Computed values

When Cu2PtCl6 [#58] is calculated with r2SCAN+rVV10, the volume is 22.4 Å³/atom.
We ran r2SCAN+rVV10 on TlV2Cl5 [#11] and found that its density is 4.34 g/cm³, its energy above competing phases is 46 meV/atom and its cohesive energy is 3.95 eV/atom.
When UCr2Si2C [#123] is calculated with r2SCAN, the net moment is 0.00 μB/atom.
When LiAgLu2Te4 [#160] is calculated with HSE06, the volume is 29.7 Å³/atom.
When potassium tetraiodoaurate (KAuI4) [#140] is calculated with HSE06, the calculated least direct gap is 1.19 eV, the density is 4.65 g/cm³ and the energy above competing phases is 42 meV/atom.
We ran r2SCAN+rVV10 on AgPbAsSe3 [#8] and found that its net moment is 0.00 μB/atom.
We ran r2SCAN+U on Cs2CoFeO6 [#6] and found that its energy of formation is -1.09 eV/atom.
When Cs2NaAu3As2 [#166] is calculated with r2SCAN+rVV10, the volume is 28.6 Å³/atom.
When Li2Sr [#227] is calculated with r2SCAN, the volume is 33.1 Å³/atom.
We ran r2SCAN on Al3B2P4O16(PO4) [#5] and found that its energy of formation is -2.69 eV/atom.
When ilmenite-type MnVO3 [#2] is calculated with HSE06, the calculated band gap is 2.08 eV.
We ran r2SCAN+rVV10 on HfZrO2S2 [#4] and found that its volume is 15.3 Å³/atom.
When CsMgFeP2 [P21/c] is calculated with r2SCAN+rVV10, the density is 3.68 g/cm³, the energy above competing phases is 98 meV/atom and the cohesive energy is 3.50 eV/atom.
We ran PBE on Rb2MoF6 [I4/mmm] and found that its largest atomic moment is 1.04 μB, its magnetisation is 0.00 T and its lead of parallel spins over the best other order is -1 meV per magnetic atom.
When Ac4Cu3IrO12 [#12] is calculated with r2SCAN, the density is 9.75 g/cm³, the energy above competing phases is -6 meV/atom and the cohesive energy is 5.64 eV/atom.
When NaCl-type scandium arsenide (compare: elements) is calculated with RPBE, the volume in RPBE is 21.21 Å³ per atom and the formation energy in RPBE is -1.309 eV per atom. In the lab, it shows a volume of 20.39 Å³/atom (diffraction) and a formation enthalpy of -272.7 kJ/mol (NaCl type, 298 K).
We ran r2SCAN+U on RbCuMnF6 [#2] and found that its volume is 15.1 Å³/atom.
We ran PBEsol on CsMnTe2 [#119] (compare: mixture) and found that its band gap in PBEsol is 0.00 eV.
When BaGeS3 [#14] is calculated with r2SCAN+rVV10, the energy of formation is -1.32 eV/atom.
We ran r2SCAN+U on NiRuF7 [#74] and found that its largest atomic moment is 1.71 μB, its magnetisation is 0.09 T and its lead of parallel spins over the best other order is -16 meV per magnetic atom.
When KTlTe2 [#140] is calculated with PBE, the density is 5.62 g/cm³, the energy above competing phases is 46 meV/atom and the cohesive energy is 2.45 eV/atom.
We ran r2SCAN on Cu2ZnO3 [#119] and found that its spin polarisation of a current along its best direction is 0.0 %, its largest altermagnetic splitting is 0.00 eV, its mean altermagnetic splitting is 0.000 eV and its lead of the best altermagnetic order over the best other is -8.6 meV per magnetic atom.
When CaZn2In [#51] is calculated with the RPA on formation and cohesion (on PBEsol's orbitals) (remark: from fcc In), the formation energy by the RPA is -0.29 eV per atom.
We ran rev-vdW-DF2 on Bi4GeTe7 [#164] and found that its net moment is 0.00 μB/atom.
When CeCoAl [#12] is calculated with r2SCAN, the density is 6.79 g/cm³, the cohesive energy is 4.56 eV/atom and the states at Fermi level is 0.71 per eV per atom.
We ran r2SCAN on La2Mn2O2S3 [#119] and found that its volume is 20.1 Å³/atom.
We ran r2SCAN on La3Cr2N6 [#139] and found that its net moment is 0.00 μB/atom.
We ran PBE on Dy2CI2 [P-3m1] (remark: 4f levels left out) and found that its calculated least direct gap is 0.81 eV.
We ran r2SCAN+rVV10 on Tl4V2O7 [P-3m1] and found that its bulk modulus is 42 GPa.
We ran r2SCAN on strontium magnesium tungstate (Sr2MgWO6) [#12] and found that its net moment is 0.00 μB/atom.
We ran r2SCAN on monoclinic MoO2 [P21/c] and found that its net moment is 0.00 μB/atom.
When Ag6V2F9 [P1] is calculated with r2SCAN+U, the volume is 13.9 Å³/atom.